Computed values

Co₄Si₄TiV₂Zr (Pm, no. 6), ε_biax = +2% in the (001) plane by GGA-PBE => theoretical VBM–CBM gap 0.00 eV
AuNiSi₄ (P4/mmm, no. 123), external pressure of 6 GPa by GGA-PBE (remark: doubtful) => density of states N(E) averaged over approximately E_F ± 0.2 eV 0.363 states/eV per atom
Al₂N₃Sc (P3m1, no. 156), +1.5% uniaxial deformation along [11̄00] by PET-MAD-S 1.6 (machine-learned potential) => volume per atom 11.8 Å³ per atom
CdPbSSe (R3m, no. 160), in the MgPbSSe lattice by AM05 => minimum optical phonon frequency ω_min at the Γ point (imaginary modes negative) 72.31 cm⁻¹
Cd₂HgTe₃ (Imm2, no. 44) by Stillinger-Weber (force field) => bulk modulus K 43 GPa
Ca₂InO₆V (P4/mmm, no. 123) by HSE03 => theoretical VBM–CBM gap 0.00 eV
TiCo (Pm-3m), at 8 GPa by WC => mean Fermi velocity ⟨v_F⟩ 3.363 10⁵ m/s
Cs₂Se₃ (Cmc2₁, no. 36) by GW (G0W0@PBE) => theoretical VBM–CBM gap 1.76 eV
Pb₂SeTe₂Zn (I4mm, no. 107) by PET-OMat-S (machine-learned potential) (remark: without LO-TO splitting) => maximum zone-center phonon frequency (no LO-TO splitting) 150 cm⁻¹
GeSnN2 (R-3m) by DFT-LDA => E_f 0.32 eV per atom
BiMnS3 (C2/m) by DFT-LDA => maximum atom-resolved spin moment 2.425 μ_B
HILi₂O (Pnma, no. 62) by GGA-PBEsol => m_e* 0.40 mₑ
C₆NbSi₅ (P3m1, no. 156) by GGA-PBE => E_f -0.12 eV per atom
NiAs-type MoN by SevenNet-l3i5 (machine-learned potential) => E_f -0.43 eV per atom; vs experiment: MoN (phase not stated): formation enthalpy -17 kcal/mol
Al₂LaO₆Y (Imm2, no. 44) by GGA-PBEsol => direction-averaged optical dielectric constant 4.493, static refractive index n(0) averaged over directions 2.120, minimum optical phonon frequency ω_min at the Γ point (imaginary modes negative) -33.91 cm⁻¹
HgPb₆Te₈Zn (P2/m, no. 10) by optB88-vdW => volume per atom 35.7 Å³ per atom
GaSeTeTl (P6̄m2, no. 187), ε_biax = +1.5% in the (0001) plane by PBE+D3(BJ) => perpendicular strain ε_⊥ along the (0001) normal -1.156 %
CoAgSn2 (P-3m1) by GGA-PBE => E_f 0.14 eV per atom
zinc-blende InP (F-43m) by DFT-LDA => G_H 33.92 GPa, Young's modulus (Voigt–Reuss–Hill average) 87.75 GPa, elastic stiffness coefficient c11 100.4 GPa, elastic stiffness coefficient c12 56.14 GPa, elastic stiffness coefficient c44 45.16 GPa; vs experiment: shear modulus 34 GPa, Young's modulus 89 GPa, C11 101.1 GPa, C12 57.6 GPa (cubic ZnS structure), C44 45.6 GPa (zincblende, 300 K)
Zr2TiSnS8 (P2/m), +1.5% uniaxial strain along [100] by LDA (VWN) => theoretical VBM–CBM gap 0.00 eV
Sr6CN2Te (P4/mmm) by r2SCAN meta-GGA => volume per atom 25.9 Å³ per atom
Bi₂SSeTe, two-dimensional structure, both in-plane lattice constants changed by +1.5% by PBE+D3 => elastic strain energy 3.486 meV/atom, average in-plane stress σ_2D (+ tensile, − compressive) 1.167 N/m
AlAuSe₂ (Pmn2₁, no. 31), +2.4% [100] uniaxial strain, lateral dimensions fixed by PBE0@PBE => theoretical minimum direct band gap 1.787 eV
wurtzite AlN (P63mc) by HSE06 hybrid DFT => theoretical VBM–CBM gap 5.55 eV; vs experiment: band gap 6.2 eV (adamantine, 300 K)